Benchmark for struvite (NH4MgPO4·6H2O)

Density: calculated: r²SCAN+rVV10 1.75 g/cm³ | lab: 1.715 g/cm³ (struvite)
Formation energy: calculated: r²SCAN+rVV10 -1.333 eV/atom | lab: -881 kcal/mol for Mg(NH4)PO4(H2O)6, or -1.317 eV/atom (formation enthalpy)
Volume: calculated: r²SCAN+rVV10 8.01 Å³/atom | lab: 8.26 Å³/atom (diffraction)